Calculated properties

According to DFT-PBEsol, TlHfS2Cl [P2_1/m] (uniaxial strain ∥ [010]: +1.5%) has a theoretical band gap of 1.19 eV.
According to vdW-DF-cx, ordered TaW0.5Mo0.5 [Fm-3m] has a V/N of 16.6 Å³ per atom.
At the DFT-PBEsol level, Ca3AsBrCl2 [P4/mmm] shows a heat of formation of -1.99 eV per atom.
Experimentally, LiTaO3 (R3c) at ambient pressure has a volume of 10.57 Å³/atom (293 K, diffraction). According to DFT-PBEsol, ferroelectric lithium tantalate [R3c] (under 5 GPa) has a V/N of 10.1 Å³ per atom.